{"formula": "Ga₃Al₂As₃Sb₂", "sg": "I4̄m2", "case": "-0.75% uniaxial strain along [110]", "xc": "PBE", "computed energy gap [eV]": 0.16}
{"formula": "Cd2SSe", "sg": "R3m", "xc": "SCAN", "computed energy gap [eV]": 1.04}
{"formula": "Li₅Cl₄Br", "sg": "Immm", "case": "at 7.5 GPa", "xc": "PBE0@PBE", "computed energy gap [eV]": 7.99}
{"formula": "paraelectric lithium metaniobate", "xc": "PBEsol", "computed energy gap [eV]": 2.64, "experiment": "LiNbO3 (R3c): optical gap 3.91 eV (UV absorption edge at an absorption coefficient of 20 cm-1)"}
{"formula": "Hf2TiIrSi4", "sg": "Pm", "case": "-1.5% uniaxial strain along [010]", "xc": "r2SCAN", "computed energy gap [eV]": 0.00}
{"formula": "Sr3AlAs3", "sg": "Cmce", "case": "-3% uniaxial strain along [100]", "xc": "r2SCAN", "computed energy gap [eV]": 1.30}
{"formula": "Ga₂PAs", "sg": "P3m1", "xc": "HSE06", "computed energy gap [eV]": 1.56, "experiment": "Ga2PAs (alloy, F-43m): band gap 2.0 eV (300 K)"}
{"formula": "cadmium selenate", "sg": "F4̄3m", "case": "at 1.5 GPa", "xc": "r2SCAN+rVV10", "computed energy gap [eV]": 3.18}
{"formula": "CdMgSSe", "sg": "Pmm2", "xc": "PBE", "computed energy gap [eV]": 1.57}
{"formula": "Fe₅Co₂Ni₃", "sg": "P4/mmm", "xc": "PBEsol", "computed energy gap [eV]": 0.00}
{"formula": "ZrSeN₂S", "sg": "I4̄m2", "xc": "PBE", "computed energy gap [eV]": 0.00}
{"formula": "Sn₂Ge₃S₂Te₃", "sg": "Cm", "case": "-2.4% uniaxial strain along [010]", "xc": "LDA", "computed energy gap [eV]": 0.18}
{"formula": "Ag2CoSnO4", "sg": "C2/m", "case": "spins alternating (110) planes", "xc": "PBE", "computed energy gap [eV]": 0.00}
{"formula": "Rb₄Au₇Sn₂", "sg": "R3̄m", "case": "+1.5% uniaxial strain along [0001], other dimensions held", "xc": "r2SCAN+D3(BJ)", "computed energy gap [eV]": 0.00}
{"formula": "SnCdO2", "sg": "P4mm", "case": "on the lattice of SnZnO2", "xc": "PBE+D3(BJ)", "computed energy gap [eV]": 0.46}
{"formula": "PtCoAl₂", "sg": "Fm3̄m", "xc": "LDA", "computed energy gap [eV]": 0.00}
{"formula": "GeSiO₄", "sg": "P2₁", "case": "-0.8% uniaxial strain along [001]", "xc": "PBE0@PBE", "computed energy gap [eV]": 6.88}
{"formula": "CsKBr₂", "sg": "P3̄m1", "case": "+1.5% biaxial strain in the (0001) plane, other dimensions held", "xc": "GW (G0W0 from PBE)", "computed energy gap [eV]": 6.63}
{"formula": "CdHg₂Zn₂Te₅", "sg": "Imm2", "case": "+2.25% uniaxial strain along [100], other dimensions held", "xc": "r2SCANh", "computed energy gap [eV]": 0.95}
{"formula": "NiAs-type molybdenum mononitride", "case": "+0.5% biaxial strain in the (0001) plane", "xc": "PBE+rVV10L", "computed energy gap [eV]": 0.00, "experiment": "unstrained MoN (phase not stated): band gap 0 eV (a metal, no gap)"}
{"formula": "HfGe2Si3N8", "sg": "C2", "case": "-3% biaxial strain in the (001) plane, other dimensions held", "xc": "HSE06@PBE", "computed energy gap [eV]": 3.37}
{"formula": "NbAg", "sg": "Pmma", "xc": "rev-vdW-DF2", "computed energy gap [eV]": 0.00}
{"formula": "MoGeNi", "sg": "I4mm", "xc": "optB86b-vdW", "computed energy gap [eV]": 0.00}
{"formula": "Mo₂S₂SeTe", "sg": "P3m1", "case": "-3% biaxial strain in the (0001) plane, other dimensions held", "xc": "HSE06", "computed energy gap [eV]": 0.87}
{"formula": "CdAs", "sg": "Pbca", "case": "+1.6% biaxial strain in the (001) plane", "xc": "HSE06@PBE", "remark": "doubtful: the step to a band edge, which was taken from another method's bands, may not hold here", "computed energy gap [eV]": 0.52}
{"formula": "GdAg₃B", "sg": "Pm3̄m", "case": "on the lattice of GdRh3B", "xc": "PBEsol", "computed energy gap [eV]": 0.00}
{"formula": "Hg₂SSe", "sg": "Cm", "xc": "optB88-vdW", "computed energy gap [eV]": 0.00}
{"formula": "GaAlAsBi", "sg": "I2₁2₁2₁", "case": "-1% biaxial strain in the (001) plane", "xc": "LDA", "computed energy gap [eV]": 0.00}
{"formula": "GaAl3As4", "sg": "Amm2", "xc": "WC", "computed energy gap [eV]": 1.03, "experiment": "Ga0.25Al0.75As (alloy, F-43m): band gap 2.0 eV (300 K, indirect, Schottky barrier photoresponse)"}
{"formula": "TlTaO₄", "sg": "Cmc2₁", "xc": "HSE06@PBE", "computed energy gap [eV]": 1.84}
{"formula": "PbGe₃Se₃Te", "sg": "P4/mmm", "xc": "PBEsol", "computed energy gap [eV]": 0.00}
{"formula": "Ga₂AlN₃", "sg": "Cm", "xc": "GLLB-SC", "computed energy gap [eV]": 3.92, "experiment": "Ga2AlN3 (alloy, P63mc): band gap 4.09 eV (film, photoluminescence peak)"}